Computed values

Compound	Space group	System	experimental value	Theory	Remark	Result
lithium antimonide (Li3Sb)	Immm	-	Li3Sb (Fm-3m): volume = 17.64 Å³/atom (diffraction)	r2SCAN+SOC	-	volume 17.5 Å³ per atom
LaYAl2O6	R32	neutral missing Y atom, 40-atom cell, μi = μi(pure element)	-	MACE-MPA-0 (machine-learned potential)	-	defect formation energy 11.10 eV
Hf2ZrTiO8	Pm	neutral Ti self-interstitial, 24-atom supercell	-	r2SCAN	-	computed widest gap near the Fermi level 3.104 eV; computed gap between filled and empty levels 0.339 eV
Ge3Si3N8	P31c	neutral H interstitial, 28-atom cell	-	revPBE	-	computed widest gap near the Fermi level 3.161 eV; computed gap between filled and empty levels 0.000 eV
InTe	I4/mcm	-	formation enthalpy = -17.2 kcal/mol (298 K)	LDA	doubtful: it includes the strain energy of another functional's geometry	energy of formation -0.27 eV per atom
Al2Ga2CO4	Cc	-	-	PBEsol	-	energy of mixing from Al4CO4 and Ga4CO4 in the Cmc21 structure -10.81 meV/atom
Co3Au	Pm-3m	-	-	MACE-MPA-0 (machine-learned potential)	-	volume 12.7 Å³ per atom
Al3BAs4	R3m	-	-	HSE06	-	computed band gap 1.15 eV
zinc-blende copper(I) chloride	F-43m	-	volume = 19.90 Å³/atom (diffraction)	PET-MAD-S 1.6 (machine-learned potential)	-	volume 19.1 Å³ per atom
indium antimonide (InSb)	-	(110)-oriented film, roughly 9 Å in thickness, outermost Sb sites occupied by As	-	SCAN	-	electron affinity 4.23 eV
B4N2AsP	P1	-	-	revPBE+D3(BJ)	doubtful: it includes the strain energy of another functional's geometry	energy of formation -0.20 eV per atom
Cs2TeI6	Fm-3m	Hf substituting for Te, 1 in 4	-	r2SCAN	-	substitution energy -4.61 eV